First-principles data

1. AlTlPAs in Cm, No. 8: DFT-HSE06 mean atomic volume 25 Å³/atom
2. AuAg₂Y₂Ca in I4mm, No. 107: DFT-PBEsol mean atomic volume 23 Å³/atom
3. Ti2TaW5 in C2/m, +4.5% biaxial strain in the (001) plane: DFT-r2SCAN mean atomic volume 17 Å³/atom
4. Hf₂As in I4/mmm, No. 139: DFT-PBEsol mean atomic volume 19 Å³/atom
5. MoTiN₂ in P312, No. 149: DFT-r2SCAN mean atomic volume 10 Å³/atom
6. calcium dioxide in Pna2₁, No. 33: DFT-PBEsol mean atomic volume 12 Å³/atom
7. CaZn2PCl3 in Pm: DFT-PBEsol mean atomic volume 24 Å³/atom
8. wurtzite CdS in P63mc, -2.25% uniaxial strain along [1-100]: optB86b-vdW mean atomic volume 25 Å³/atom [measured: unstrained CdS (P63mc): volume 25.12 Å³/atom (diffraction)]
9. BeBa₂N₂ in I4/mmm, No. 139, under uniaxial strain of +0.75% in the [100] direction: MACE-MPA-0 (machine-learned potential) mean atomic volume 21 Å³/atom
10. C40 CrSi2 in P6222: DFT-r2SCAN mean atomic volume 12 Å³/atom [measured: volume 12.02 Å³/atom (diffraction)]
11. Zn₂MgAsClI₂ in Pm, No. 6: PET-MAD-S 1.6 (machine-learned potential) mean atomic volume 30 Å³/atom
12. K2SCl4 in I4/mmm: WC mean atomic volume 29 Å³/atom
13. CrNb₃C₄ in Pm3̄m, No. 221: SevenNet-0 (machine-learned potential) mean atomic volume 11 Å³/atom
14. Sc2AlO in P63/mmc: r2SCAN+rVV10 mean atomic volume 16 Å³/atom
15. Pt₃Cs₂Se₄ in Fmmm, No. 69: DFT-r2SCAN mean atomic volume 30 Å³/atom
16. NiPtCoW in P1̄, No. 2: DFT-PBEsol (remark: doubtful: it relaxed to a cell whose proportions differ from the given one's by over 8%) mean atomic volume 13 Å³/atom
17. Zn₂HgMg₂Te₅ in R3m, No. 160: PET-OMAD-S (machine-learned potential) mean atomic volume 31 Å³/atom
18. TiWSi₂C₄ in P3m1, No. 156: DFT-HSE06 mean atomic volume 12 Å³/atom
19. magnesium carbodiimide in R3̄m, No. 166, +1% isotropic strain within the (112̄0) plane: PET-MAD-S 1.6 (machine-learned potential) mean atomic volume 11 Å³/atom
20. GaSc₂P in Cmcm, No. 63: HISS mean atomic volume 19 Å³/atom
21. Au₄Sc in I4/m, No. 87: MACE-MPA-0 (machine-learned potential) mean atomic volume 18 Å³/atom
22. ZnNiTe in P4/nmm, No. 129: DFT-r2SCAN mean atomic volume 17 Å³/atom
23. Ag₂Cs₃Cl₂Br₃ in I4/mmm, No. 139, under uniaxial strain of +2% in the [110] direction: rev-vdW-DF2 mean atomic volume 38 Å³/atom
24. indium monophosphide in P4₂/mnm, No. 136: SCAN+rVV10 mean atomic volume 27 Å³/atom [measured: InP (F-43m): volume 25.27 Å³/atom (diffraction)]